Measurements on Te (hexagonal, P3121) find an electron affinity of 4.44 eV. Te-I (0001) (slab thickness = 11.9 Å) was studied in r²SCAN, where its E_vac − E_CBM equals 5.00 eV.
The (100) surface of KLaTiO4 [P4/nmm] (3.8 Å film) was studied in r²SCAN+rVV10, where its E_vac − E_CBM equals 1.51 eV.
An ultrathin sheet of ordered Bi₂S₁.₅Se₁.₅ was studied in r²SCAN+rVV10, where its E_vac − E_CBM equals 4.29 eV.
Hf1 O4 Si1 (010) [Cmmm, no. 65] (slab thickness = 13.0 Å) was studied in HSE06@PBE, where its E_vac − E_CBM equals 5.12 eV.
In experiments on GeSe (Pnma), the electron affinity is 4.27 eV (ionisation energy less the band gap). An ultrathin sheet of rhombohedral GeSe [R3m, no. 160] (1-layer) was studied in LDA (remark: doubtful), where its E_vac − E_CBM equals 3.76 eV.
Within PBE+D3(BJ), an ultrathin sheet of ordered AlTe₀.₅Se₀.₅ [R3m, no. 160] (3 monolayers) (remark: doubtful) is found to have an E_vac − E_CBM of 4.17 eV.
In the lab, the (110) surface of GaP (F-43m) shows an electron affinity of 3.45 eV (single crystal, (110) face, cleaved surface, approximate preliminary value, photoemission). Within GGA-PBEsol, the (110) surface of zinc-blende GaP [F-43m] (7.8 Å film) is found to have an E_vac − E_CBM of 4.24 eV.
Within AM05, B1 MgS (001) (slab thickness = 7.8 Å) is found to have an E_vac − E_CBM of 2.72 eV.